DFT results

At the QSGW level, B₄As₃P [P-43m, no. 215] shows a calculated band gap of 1.90 eV.
According to PET-OMat-S (machine-learned potential), CoPt₃Ni₂Al₅Cd [C2/m, no. 12] (close dopant pair) (remark: not the ground state) has an energy of the pair relative to the two isolated defects of -0.158 eV.
At the HSE06 level, neutral antisite hafnium on the niobium sublattice (HfNb) in HfNb₂IrO₈ [Cmmm, no. 65] (cell size N_atoms = 24) shows a DOS within ~0.4 eV of E_F of 0.063 states/eV per atom.
According to r2SCAN+D3(BJ)-ATM, a two-dimensional (2D) nanosheet of copper(I) iodide has an E_vac − E_CBM of 2.30 eV.
According to GGA-PBEsol, CaVB4 [P6/mmm] has a formation energy per atom of -0.51 eV atom⁻¹.
At the r2SCAN+SOC level, YTaN₂(11-20) surface [P6₃/mmc, no. 194] (4.7 Å slab) (remark: doubtful: it includes the strain energy of another functional's geometry) shows a γ_surf of 2.34 J m-2.
At the r2SCAN+rVV10 level, neutral antisite indium on the antimony sublattice (InSb) (site 3 of 3) in In₂Ga₂PSb₃ [P3m1, no. 156] (supercell size: 32 atoms, reference: pure elements) (remark: doubtful: it includes the strain energy of another functional's geometry) shows a defect formation enthalpy ΔH_f of 1.15 eV.
At the LDA level, L10 NiPt [P4/mmm, no. 123] shows a DOS within ~0.4 eV of E_F of 1.712 states/eV per atom, a degree of spin polarisation around E_F of -22.17 % and a highest spin moment of any atom of 0.516 μ_B. As measured, Ni0.5Pt0.5 (alloy, Fm-3m) has an ordered moment of 0.28 μB (for Ni, magnetic diffuse neutron scattering).
At the r2SCAN+D3(BJ) level, Bi₂Sb₂S₃Te₃ [Pm, no. 6] shows a calculated E_g^dir of 0.673 eV.
According to r²SCAN, Ra₂LaOsO₆(110) surface [Fm-3m, no. 225] (9.1 Å slab) (remark: not the ground state) has a net magnetic moment μ of 0.27 μB per atom.
According to rev-vdW-DF2, ScZrGe(001) surface [P4/nmm, no. 129] (7.5 Å slab) has a calculated band gap of 0.00 eV.
According to PET-OMat-S (machine-learned potential), PdCu3 [I4/mmm] has an atomic volume of 12.8 Å3/atom. As measured, PdCu3 (P4/mmm) has a volume of 12.50 Å³/atom (diffraction).
According to r²SCAN, antimony replacing tin (SbSn) in cadmium metastannate [P2₁/m, no. 11] (1-in-6 replacement) has a lattice parameter a of 5.859 Å, a b of 3.263 Å, a unit cell dimension c of 8.373 Å, an average distance from the impurity site to the 6 nearest atoms of 2.031 Å and a volume change per atom of 1.001 %.
At the r²SCAN level, molybdenum replacing cobalt (MoCo) in C15 TaCo₂ [Fd-3m, no. 227] (1-in-16 replacement) shows a DOS within ~0.4 eV of E_F of 1.049 states/eV per atom, a degree of spin polarisation around E_F of -0.87 % and a highest spin moment of any atom of 1.542 μ_B.
At the LDA level, platinum replacing silicon (PtSi) in chalcopyrite magnesium silicon arsenide (1-in-16 replacement) (remark: doubtful: it includes the strain energy of another functional's geometry) shows an energy of substitution of 1.74 eV.
At the HSE06+D3(BJ) level, Si substituting for S in 1T-NbS2 [P-3m1] (12.5% Si) shows a DOS within ~0.4 eV of E_F of 0.416 states/eV per atom.
At the r2SCAN+D3(BJ) level, Sc₂ZnN [Cmcm, no. 63] shows a formation energy per atom of -1.30 eV atom⁻¹.
According to GGA-PBEsol, indium replacing gallium (InGa) in Ca₅PdGa₂ [Fmmm, no. 69] (1-in-8 replacement) (remark: doubtful: the k-mesh, or the interpolation on it, may be too coarse) has a lattice parameter a of 10.66 Å, a b of 10.71 Å and a unit cell dimension c of 15.31 Å.
At the SCAN level, a neutral vacancy on the nickel sublattice (VNi) in Ni₂ZnAl₂ [P-3m1, no. 164] (cell size N_atoms = 30) shows a DOS within ~0.4 eV of E_F of 0.403 states/eV per atom.
At the GGA-PBEsol level, La3CoGa3Ge2 [P-62m] shows a net magnetic moment μ of 0.02 μB per atom.
At the r2SCAN-L level, a neutral H interstitial in PbSnS2 [P3m1] (36-atom cell, from the pure elements) (remark: doubtful: it includes the strain energy of another functional's geometry) shows a defect formation enthalpy ΔH_f of 1.12 eV.
According to HSE06, La₆NbO₁₂(11-20) surface [R-3, no. 148] (10.2 Å slab) has a calculated band gap of 0.00 eV.
At the r²SCAN level, Mg substituting for In in PdNiIn4 [Fmmm] (1 in 16) shows a DOS within ~0.4 eV of E_F of 0.422 states/eV per atom.
According to PBEsol+DMFT, RuRh₂Pt₆(001) surface [C2/m, no. 12] (7.8 Å slab) has a max. long-lived d moment (PM state) of 0.501 μ_B, a max. d-shell μ_inst of 1.677 μ_B and a QP mass enhancement of 1.236.
At the r²SCAN level, lead replacing magnesium (PbMg) (site 1 of 5) in Mg₁₂In₃Bi [P4/mmm, no. 123] (1-in-24 replacement) shows a DOS within ~0.4 eV of E_F of 0.358 states/eV per atom.
At the r2SCAN+SOC level, Ba₂AgZn₃ [Fmmm, no. 69] shows a DOS within ~0.4 eV of E_F of 0.697 states/eV per atom.
At the r2SCAN+SOC level, ScNbN₂(11-20) surface [P6₃/mmc, no. 194] (7.6 Å slab) (remark: doubtful: it includes the strain energy of another functional's geometry) shows a γ_surf of 3.11 J m-2.
According to GGA-PBEsol, ZrPt₇Si₂(100) surface [I4/mmm, no. 139] (4.0 Å slab) has a work function φ of 5.04 eV.
At the r2SCAN+rVV10 level, the (001) surface of V3WCr [C2/m] (11.7 Å film) shows a DOS within ~0.2 eV of E_F of 0.934 states/eV per atom.
At the r2SCAN+rVV10 level, a neutral Cs vacancy (11-fold site) in Cs3MnI5 [I4/mcm] (36-atom cell) shows a net μ_spin per cell of 19 μ_B and a highest spin moment of any atom of 4.483 μ_B.
At the PET-MAD-S 1.6 (machine-learned potential) level, TaW4Mo5 [P4/mmm] (remark: without LO-TO splitting) shows a highest-frequency Γ mode without LO–TO splitting of 240 1/cm.
At the r²SCAN level, a neutral Cu vacancy (next to 8 Cu and 4 Ni) in Ni4Cu3 [I4/mmm] (35-atom cell) shows a DOS within ~0.4 eV of E_F of 0.887 states/eV per atom, a degree of spin polarisation around E_F of -63.24 %, a net μ_spin per cell of 12.62 μ_B and a highest spin moment of any atom of 0.706 μ_B.